Calculated properties

Q: What does LDA give for ZnRh2 (space group Fd-3m, No. 227)?
A: The volume is 14.5 Å³ per atom.

Task: estimate the Stillinger-Weber (force field) result for HgZn3S4 (space group Cm, No. 8).
Answer: volume 21.2 Å³ per atom

Task: estimate the PBEsol result for InAlPAs (space group R3m, No. 160) (biaxially strained by +1% in the (0001) plane).
Answer: volume 24.4 Å³ per atom

Task: estimate the HSE06+D3(BJ) result for HfZrSeTe3 (space group Cm, No. 8).
Answer: volume 27.1 Å³ per atom

Q: What does SOGGA give for CuIrSnS4 (space group Imma, No. 74)?
A: The volume is 18.2 Å³ per atom.

Task: estimate the r2SCAN result for half-Heusler TiPtGe (space group F-43m, No. 216) (biaxially strained by -1.5% in the (110) plane).
Answer: volume 17.2 Å³ per atom

Task: estimate the rev-vdW-DF2 result for SrGa5 (space group P6/mmm, No. 191).
Answer: volume 21.5 Å³ per atom

Task: estimate the BEEF-vdW result for BiSbSe2Te (space group P21/m, No. 11) (under 3 GPa pressure).
Answer: volume 29.3 Å³ per atom

Task: estimate the PBEsol result for MoSi (space group P4/nmm, No. 129).
Answer: volume 13.8 Å³ per atom

Task: estimate the PET-OMat-S (machine-learned potential) result for ZnCN2 (zinc carbodiimide) (space group I-42d, No. 122).
Answer: volume 13.6 Å³ per atom
Experimentally, ZnCN2 (I-42d) has a volume of 13.16 Å³/atom (293 K, diffraction).

Task: estimate the PBEsol result for InVO4 (indium orthovanadate) (space group I41/a, No. 88).
Answer: volume 10.9 Å³ per atom
When InVO4 (Cmcm) is measured, the volume is 13.53 Å³/atom (diffraction).

Q: What does LDA give for Tl2SnHg2Te4 (space group C2/m)?
A: The volume is 30.7 Å³ per atom.

Task: estimate the r2SCAN result for Ir2Ni (space group P-3m1, No. 164).
Answer: volume 13.2 Å³ per atom

Q: What does LDA give for Mg2AsP3 (space group C2, No. 5)?
A: The volume is 21.5 Å³ per atom.

Task: estimate the HSE06 result for K4GaB3C4 (space group Imm2, No. 44).
Answer: volume 13.1 Å³ per atom

Task: estimate the optPBE-vdW result for RbCrF6 (space group R-3) (-3.6% biaxial strain in the (0001) plane).
Answer: volume 14.4 Å³ per atom

Task: estimate the PET-MAD-S 1.6 (machine-learned potential) result for Fr2WOCl5 (space group I4mm, No. 107).
Answer: volume 29.8 Å³ per atom

Q: What does rMS-RPBEl give for CaYZn2 (space group Fm-3m, No. 225)?
A: The volume is 24.0 Å³ per atom.

Task: estimate the PBEsol result for Mo4C3 (space group I4/mmm).
Answer: volume 11.1 Å³ per atom

Q: What does r2SCAN give for Hf2ZrTi3N6 (space group C2/m, No. 12)?
A: The volume is 10.7 Å³ per atom.

Task: estimate the PBEsol result for Ge3SnO8 (space group P2/m, No. 10).
Answer: volume 10.1 Å³ per atom

Task: estimate the SevenNet-0 (machine-learned potential) result for SrZn2N2 (space group P-3m1).
Answer: volume 13.8 Å³ per atom

Task: estimate the optB88-vdW result for In4NSb3 (space group Pmm2, No. 25).
Answer: volume 30.5 Å³ per atom

Q: What does r2SCAN+D3(BJ)-ATM give for AgCuAl2Se4 (space group I-42m, No. 121)?
A: The volume is 22.8 Å³ per atom.